DFT results

Task: estimate the DFT-r2SCAN result for In$_4$BSb$_5$ (space group Imm2, no. 44) (ε$_{biax}$ = +1% in the (001) plane).
Answer: unit-cell parameter a 4.470 angstrom, b-axis lattice constant 22.54 angstrom, cell parameter along the c axis 6.263 angstrom, calculated density 5.677 g/cm³, average distance from each atom to its closest neighbor 2.629 angstrom and minimum first-shell distance around In 2.801 angstrom

Task: estimate the DFT-PBEsol result for InAl$_3$N$_2$As$_2$ (space group P3m1, no. 156) (ε$_{biax}$ = -0.5% in the (11$\bar{2}$0) plane).
Answer: unit-cell parameter a 3.635 angstrom, cell parameter along the c axis 12.07 angstrom, calculated density 4.469 g/cm³, average distance from each atom to its closest neighbor 2.154 angstrom, minimum first-shell distance around N 1.877 angstrom and first-shell N bond distance (max.) 2.173 angstrom

As measured, CuBr (cubic, F-43m) at ambient pressure has a = 5.68 Å. As measured, CuBr (γ, F-43m) at ambient pressure has a density of 5.132 g/cm³ (289 K, pycnometry).
Task: estimate the DFT-HSE06 result for γ-CuBr (space group F-43m) (at 1 GPa).
Answer: unit-cell parameter a 5.694 angstrom, calculated density 5.162 g/cm³, average distance from each atom to its closest neighbor 2.465 angstrom, minimum first-shell distance around Br 2.465 angstrom, first-shell Br bond distance (max.) 2.465 angstrom and volume strain ε$_V$ -2.534 %

Task: estimate the DFT-r2SCAN result for Ba$_2$LaZrO$_6$ (space group C2/m, no. 12) (under an applied pressure of 12 GPa).
Answer: unit-cell parameter a 10.36 angstrom, b-axis lattice constant 5.941 angstrom, cell parameter along the c axis 6.125 angstrom, calculated density 6.493 g/cm³, average distance from each atom to its closest neighbor 2.184 angstrom and minimum first-shell distance around Zr 2.056 angstrom

Q: What does DFT-r2SCAN give for TiSi$_3$C$_4$ (space group P3m1, no. 156) (under uniaxial strain of +0.8% in the [1$\bar{1}$00] direction)?
A: The unit-cell parameter a is 3.144 angstrom, the cell parameter along the c axis is 10.39 angstrom, the calculated density is 3.381 g/cm³, the average distance from each atom to its closest neighbor is 1.907 angstrom, the minimum first-shell distance around C is 1.879 angstrom and the first-shell C bond distance (max.) is 2.076 angstrom.

Task: estimate the DFT-HSE06 result for Si2S3O (space group C2) (+2% biaxial strain in the (010) plane).
Answer: unit-cell parameter a 9.841 angstrom, b-axis lattice constant 5.657 angstrom, cell parameter along the c axis 5.369 angstrom, calculated density 2.165 g/cm³, average distance from each atom to its closest neighbor 1.883 angstrom and minimum first-shell distance around S 2.120 angstrom

Q: What does DFT-r2SCAN give for Sr$_3$TiAl$_2$O$_9$ (space group P$\bar{3}$m1, no. 164) (ε$_{biax}$ = -0.5% in the (0001) plane)?
A: The unit-cell parameter a is 5.392 angstrom, the cell parameter along the c axis is 6.668 angstrom, the calculated density is 5.031 g/cm³, the average distance from each atom to its closest neighbor is 2.060 angstrom, the minimum first-shell distance around Al is 1.894 angstrom and the first-shell Al bond distance (max.) is 1.899 angstrom.

Task: estimate the DFT-r2SCAN result for SrMg$_2$P$_2$ (space group P$\bar{3}$m1, no. 164) (under uniaxial strain of +0.8% in the [0001] direction).
Answer: unit-cell parameter a 4.287 angstrom, cell parameter along the c axis 7.314 angstrom, calculated density 2.826 g/cm³, average distance from each atom to its closest neighbor 2.704 angstrom, minimum first-shell distance around Mg 2.592 angstrom and first-shell Mg bond distance (max.) 2.642 angstrom

Q: What does DFT-r2SCAN give for Hf$_5$BN$_4$ (space group I4/m, no. 87) (under an applied pressure of 6 GPa)?
A: The unit-cell parameter a is 7.206 angstrom, the cell parameter along the c axis is 4.532 angstrom, the calculated density is 13.54 g/cm³ and the average distance from each atom to its closest neighbor is 2.253 angstrom.

Task: estimate the DFT-PBEsol result for Al2In2PAs3 (space group C2/m) (+3.6% biaxial strain in the (001) plane).
Answer: unit-cell parameter a 13.26 angstrom, b-axis lattice constant 3.943 angstrom, cell parameter along the c axis 6.396 angstrom, calculated density 5.428 g/cm³, average distance from each atom to its closest neighbor 2.652 angstrom and minimum first-shell distance around As 2.698 angstrom

Q: What does DFT-r2SCAN give for ZrTiAs2 (space group P63mc)?
A: The unit-cell parameter a is 3.741 angstrom, the cell parameter along the c axis is 12.46 angstrom, the calculated density is 6.354 g/cm³ and the average distance from each atom to its closest neighbor is 2.607 angstrom.

Q: What does DFT-r2SCAN give for Ba4Cd (space group P-1)?
A: The unit-cell parameter a is 4.342 angstrom, the b-axis lattice constant is 8.165 angstrom, the cell parameter along the c axis is 8.163 angstrom, the calculated density is 4.085 g/cm³, the average distance from each atom to its closest neighbor is 3.619 angstrom and the mean Ba–neighbor distance (2 nearest neighbors) is 3.620 angstrom.

Task: estimate the DFT-r2SCAN result for NiSn$_2$ (space group Fm$\bar{3}$m, no. 225).
Answer: unit-cell parameter a 6.222 angstrom, calculated density 8.166 g/cm³, average distance from each atom to its closest neighbor 2.694 angstrom and mean Sn–neighbor distance (4 nearest neighbors) 2.694 angstrom

Q: What does DFT-r2SCAN give for GaAl$_2$N$_3$ (space group I4/mmm, no. 139) (under an applied pressure of 10 GPa)?
A: The unit-cell parameter a is 2.867 angstrom, the cell parameter along the c axis is 12.18 angstrom, the calculated density is 5.498 g/cm³, the average distance from each atom to its closest neighbor is 1.998 angstrom, the minimum first-shell distance around N is 1.984 angstrom and the first-shell N bond distance (max.) is 2.064 angstrom.

In experiments on RbCeS2 (R-3m), a = 4.252, c = 22.914 Å (alpha-NaFeO2 type delafossite, 300 K, synchrotron x-ray and neutron powder co-refinement).
Q: What does DFT-PBEsol give for RbCeS2 (space group R-3m)?
A: The unit-cell parameter a is 4.170 angstrom, the cell parameter along the c axis is 22.68 angstrom, the calculated density is 4.226 g/cm³, the average distance from each atom to its closest neighbor is 2.954 angstrom and the mean Rb–neighbor distance (6 nearest neighbors) is 3.322 angstrom.

When unstrained SiC (3C, F-43m) is measured, a = 4.36 Å (300 K). When unstrained SiC (β, F-43m) is measured, the density is 3.22 g/cm³ (X-ray density).
Task: estimate the DFT-r2SCAN result for 3C-silicon carbide (ε$_{biax}$ = +0.5% in the (111) plane).
Answer: unit-cell parameter a 4.368 angstrom, calculated density 3.195 g/cm³, average distance from each atom to its closest neighbor 1.887 angstrom, minimum first-shell distance around Si 1.887 angstrom, first-shell Si bond distance (max.) 1.893 angstrom and strain perpendicular to the (111) plane -0.086 %